Simulation summary

| Crystal | Space group | System | Functional | Remark | Result | expt. |
|---|---|---|---|---|---|---|
| Sr2Bi2O5 | Pnma | - | RPBE | it relaxed far from the starting structure | formation energy -1.85 eV per atom | - |
| Ag3Ba4Ge20 | No. 223 | - | RPBE | - | longitudinal speed of sound 3.57 km/s; transverse speed of sound 1.83 km/s; Debye temperature 207 K | Debye temperature 231 K (type-I clathrate, diffraction, powder XRD ADPs) |
| celestine (SrSO4) | Pnma | - | MS2 | - | formation energy -2.28 eV per atom | formation enthalpy -1444.7 kJ/mol (298 K) |
| rock-salt EuO | - | - | PBE+D3 | - | elastic constant C33 222 GPa; elastic constant C44 55.9 GPa; elastic constant C66 55.9 GPa | C44 54.2 GPa (78 K) |
| Sn2Ga2S5 | No. 33 | - | optB88-vdW | - | volume 24.1 Å³ per atom | volume 23.33 Å³/atom (diffraction) |
| red bronze Mo3KO9 | No. 12 | using the r²SCAN-relaxed structure | DD-r²SCANH with spin-orbit coupling | - | theoretical least direct gap 1.26 eV | - |
| rhombohedral AlLaO3 | - | - | r²SCAN+rVV10 | - | volume 10.8 Å³ per atom | volume 11.05 Å³/atom (diffraction) |
| MgCs2Ge3Se8 | No. 19 | - | LDA | - | volume 28.4 Å³ per atom | volume 30.95 Å³/atom (293 K, diffraction) |
| PbO-type FeSe | - | - | B3LYP | - | volume 42.6 Å³ per atom | volume 19.68 Å³/atom (293 K, diffraction) |
| aragonite-type SrCO3 | - | - | AM05, Reuss's bound, as under hydrostatic pressure | - | bulk modulus 56 GPa | bulk modulus 59 GPa (strontianite (aragonite type), single crystal, 298 K, adiabatic, from single-crystal stiffnesses, Brillouin spectroscopy) |
| PbF2 | No. 225 | - | PBE | - | TO phonon at Γ 93.9 cm⁻¹ | zone-centre TO phonon 103 cm⁻¹ (fluorite, F1u mode, infrared) |
| olivine-type Mg2GeSe4 | - | - | rev-vdW-DF2 | - | lattice constant a 13.509 Å; lattice constant b 7.859 Å; lattice constant c 6.361 Å | - |
| long-period superstructure epsilon-SnCu3 | - | - | PBE | - | volume 14.6 Å³ per atom | volume 14.27 Å³/atom (293 K, diffraction) |
| wurtzite-stannite MgCu2SiS4 | - | - | RPBE | - | lattice constant a 7.676 Å; lattice constant b 6.547 Å; lattice constant c 6.281 Å | a = 7.563, b = 6.448, c = 6.179 Å (single crystal, single-crystal X-ray diffraction, on the paper's own axes) |
| VCl3 | No. 148 | - | r2SCAN | - | lattice constant a 6.140 Å; lattice constant c 18.158 Å | a = 6.01 Å (FeCl3 type, X-ray powder diffraction) |
| Al2MnO4 spinel | - | - | optB86b-vdW | - | formation energy -2.75 eV per atom | formation enthalpy -501.4 kcal/mol (spinel, 298 K) |